Q: What does DFT-PBE give for rhombohedral Cd3Pr (R-3m, No. 166) (under biaxial strain of -1% in the (0001) plane)?
A: The net spin moment is 0.00 μ_B/atom.

Q: What does DFT (r2SCAN) give for orthorhombic KAlCrO4 (Imm2, No. 44)?
A: The maximum local spin moment is 1.880 μ_B.

Task: estimate the hybrid DFT (HSE06) result for a two-dimensional (2D) nanosheet of GeTaVS6.
Answer: VBM depth below vacuum 5.75 eV

Q: What does DFT (r2SCAN) give for a two-dimensional (2D) nanosheet of Bi2Al2As3I3 (at the lattice parameters of Bi2Al2As3Br3) (remark: doubtful)?
A: The VBM depth below vacuum is 5.18 eV.

Task: estimate the DFT (LDA) result for monoclinic WMo5N6 (C2/m, No. 12) (remark: doubtful: it includes the strain energy of another functional's geometry).
Answer: formation enthalpy -1.05 eV/atom

Task: estimate the DFT-PBEsol result for La2ScAlO6 (P4/mmm) (remark: without LO-TO splitting).
Answer: highest optical phonon frequency at Γ 754 cm^-1

Task: estimate the DFT (r2SCAN) result for monoclinic ordered Mg0.5Zn0.5O (Cm, No. 8).
Answer: formation enthalpy -2.30 eV/atom

Q: What does DFT (r2SCAN) give for monoclinic Ni3Sn2Bi2 (Cm, No. 8)?
A: The density of states within about 0.2 eV of the Fermi energy is 0.431 states/eV per atom.

Q: What does HSE06@PBE give for t-hafnium(IV) oxide (uniaxially strained by +1.5% along [001])?
A: The calculated E_g^dir is 6.586 eV.
As measured, unstrained HfO2 (monoclinic, P21/c) has a smallest direct gap of 5.61 eV (powder, 300 K, diffuse reflectance).

Task: estimate the DFT-PBEsol result for orthorhombic NaIO2H2 (Cmcm, No. 63).
Answer: theoretical density 3.568 g/cc, mean nearest-neighbor separation 1.914 Å, lattice parameter a 6.761 Å, unit-cell parameter b 7.036 Å, c 7.196 Å and average first-shell bond length around the H site 1.843 Å

Q: What does SCAN give for monoclinic ordered SnS1.25Se0.75 (Cm, No. 8)?
A: The conduction-band effective mass is 0.37 m₀.

Q: What does GW (G₀W₀@PBEsol) give for cubic germanium(II) sulfide (Fm-3m, No. 225) (remark: doubtful: the gap is so narrow that the bands may be crossed or inverted)?
A: The calculated band gap E_g is 0.11 eV.
In the lab, GeS (Pnma) shows a band gap of 1.8 eV (300 K).

Q: What does DFT-PBEsol give for orthorhombic ordered W0.5Mo0.5N (Pmm2, No. 25) (under biaxial strain of -2% in the (100) plane)?
A: The atomic volume is 9.8 Å³/atom.

Task: estimate the DFT (r2SCAN) result for MgAgAs-type ErNiSb.
Answer: average Fermi velocity 1.182 10⁵ m/s and maximum local spin moment 2.884 μ_B

Task: estimate the r2SCAN+rVV10 result for body-centered cubic vanadium metal (external pressure of 10 GPa).
Answer: density of states within about 0.2 eV of the Fermi energy 1.562 states/eV per atom, average Fermi velocity 4.394 10⁵ m/s, direction-averaged ω_p 8.680 eV and product of resistivity and electron mean free path, averaged over directions 3.360 10⁻¹⁶ Ω m²
Experiment gives V (Im-3m) at ambient pressure a plasma energy of 5.29 eV (from infrared Drude fit, optical).

Q: What does DFT (LDA) give for trigonal ordered NbS0.5Se1.5 (P-3m1, No. 164) (at the lattice parameters of Mo2SSe3) (remark: doubtful)?
A: The density of states within about 0.4 eV of the Fermi energy is 0.746 states/eV per atom.

Q: What does DFT-PBEsol give for Cr3SnP (P-421m) (remark: doubtful)?
A: The formation enthalpy is 0.12 eV/atom.

Q: What does DFT-PBE give for Hf2Ti2C3N (R-3m) (+3% uniaxial strain along [0001], other dimensions held)?
A: The mean nearest-neighbor separation is 2.242 Å, the distance from hafnium to the closest atom in its first coordination shell is 2.241 Å and the maximum distance from Hf to its first-shell neighbors is 2.331 Å.

Q: What does DFT-PBE give for tetragonal CsLaSn2O6 (I-42m, No. 121)?
A: The formation enthalpy is -1.95 eV/atom.

Task: estimate the DFT-PBE result for monoclinic SnGe2Si3N8 (Pm, No. 6) (uniaxially strained by +1% along [001]) (remark: without LO-TO splitting).
Answer: highest optical phonon frequency at Γ 1007 cm^-1

Q: What does DFT-PBEsol give for a two-dimensional (2D) nanosheet of W2MoTe2SSe3 (ε_biax = -0.75% in plane)?
A: The hole effective mass m_h* harmonically averaged over directions is 0.536 m₀.

Task: estimate the PBEsol+D3 result for LiO3Cl (P21/m) (remark: doubtful: it relaxed to a cell whose proportions differ from the given one's by over 8%).
Answer: conduction-band effective mass 2.73 m₀

Task: estimate the DFT (r2SCAN) result for monoclinic SnO2 (tin(IV) oxide) (C2/c, No. 15).
Answer: calculated E_g^dir 1.593 eV
When SnO2 (rutile, P42/mnm) is measured, the band gap is 3.5 eV.

Q: What does DFT-PBEsol give for monoclinic MgZnSn2O6 (Cm, No. 8)?
A: The mean distance d_avg of the 4 nearest atoms from the Sn site is 2.047 Å.